Calculated properties

Task: estimate the SevenNet-0 (machine-learned potential) result for LaPb₂TaO₆ [P4/mmm, no. 123].
Answer: average volume per atom 16.3 Å^3/atom

Measurements on VMn (Pm-3m) find a volume of 12.19 Å³/atom (diffraction).
Task: estimate the r²SCAN result for VMn [Pm-3m].
Answer: average volume per atom 11.8 Å^3/atom

Q: What does GGA-PBEsol give for YErV2O8 [I-4] (+3% biaxial strain in the (001) plane)?
A: The maximum site-projected spin moment is 2.859 Bohr magnetons, the strain energy is 16.05 meV atom⁻¹ and the average in-plane stress (tensile positive) is 7.239 GPa.

Task: estimate the rev-vdW-DF2 result for WMoSe₃Te [P3m1, no. 156] (-2.25% strain along [112̄0], no Poisson relaxation) (remark: doubtful).
Answer: average electron effective mass 0.50 m₀